We ran vdW-DF-cx on trigonal La2PtI2 in #164 and found that its mean atomic volume is 34.5 Å³ per atom.

In experiments on CsH (Fm-3m), the volume is 32.40 Å³/atom (diffraction). We ran r²SCAN+rVV10 on orthorhombic CsH in #63 and found that its mean atomic volume is 28.2 Å³ per atom.

When tetragonal Ti6PdCu2 in #139 is calculated with DFT (r2SCAN), the mean atomic volume is 15.5 Å³ per atom.

When Na2Ca2(CO3)3 (Amm2) is measured, the volume is 12.26 Å³/atom (293 K, diffraction). We ran DFT (r2SCAN) on shortite Na2Ca2(CO3)3 and found that its mean atomic volume is 12.0 Å³ per atom.

We ran DFT (r2SCAN) on tetragonal ordered AlAs0.5P0.5 in #115 and found that its mean atomic volume is 21.7 Å³ per atom.

We ran DFT (r2SCAN) on tetragonal Ca2Mn5Al3 in #139 and found that its mean atomic volume is 19.9 Å³ per atom.

We ran DFT (r2SCAN) on orthorhombic Tb2S3 in #63 and found that its mean atomic volume is 23.1 Å³ per atom.

When triclinic NiVO3 in #2 is calculated with r²SCAN+rVV10, the mean atomic volume is 9.6 Å³ per atom.

We ran r²SCANh on Cd2Hf3O8 in C2/m and found that its mean atomic volume is 13.9 Å³ per atom.

When cubic OsO3 in #227 is calculated with DFT (r2SCAN), the mean atomic volume is 16.0 Å³ per atom.

We ran r²SCAN+rVV10 on tetragonal K2GdAlSe4 in #121 and found that its mean atomic volume is 27.4 Å³ per atom.

Measurements on CePO4 (P21/c) find a volume of 12.37 Å³/atom (diffraction). When tetragonal CePO4 in #88 is calculated with r²SCAN+U, the mean atomic volume is 12.1 Å³ per atom.